Simulation summary

barium bismuth vanadium oxide BaBiVO6 (P3, No. 143) by r2SCAN+U => cell volume per atom 15.7 A^3/atom
Ni3Pb2As2 (P-3m1) by r2SCAN meta-GGA => cell volume per atom 18.3 A^3/atom
nickel zinc silicide Ni2ZnSi2 (P-3m1, No. 164) by r2SCAN meta-GGA => cell volume per atom 12.5 A^3/atom
BiAsO4 (I41/amd, No. 141) by r2SCAN+D4 => cell volume per atom 14.1 A^3/atom [observed: BiAsO4 (P21/c): volume 13.35 Å³/atom (diffraction)]
BaScSi (P4/nmm) by DFT (PBE) => cell volume per atom 29.2 A^3/atom
Rb7GdO5 (P1) by r2SCAN meta-GGA => cell volume per atom 24.6 A^3/atom
Ca2YAcNi8 intermetallic (R3m, No. 160) by r2SCAN meta-GGA => cell volume per atom 15.6 A^3/atom
Eu3O4Cl (I-4m2, No. 119) by r2SCAN meta-GGA => cell volume per atom 18.6 A^3/atom
ZrSiO4 (I41/amd) by r2SCAN+rVV10 => cell volume per atom 10.9 A^3/atom [observed: volume 10.94 Å³/atom (diffraction)]
terbium nickel antimonide Tb5Ni2Sb (I4/mcm, No. 140) by r2SCAN meta-GGA => cell volume per atom 24.3 A^3/atom
Cd2GeO4 (Cmcm, No. 63) by r2SCAN meta-GGA => cell volume per atom 13.3 A^3/atom [observed: Cd2GeO4 (Pnma): volume 13.54 Å³/atom (diffraction)]
gallium chloride GaCl (C2/m, No. 12) by r2SCAN+rVV10 => cell volume per atom 26.6 A^3/atom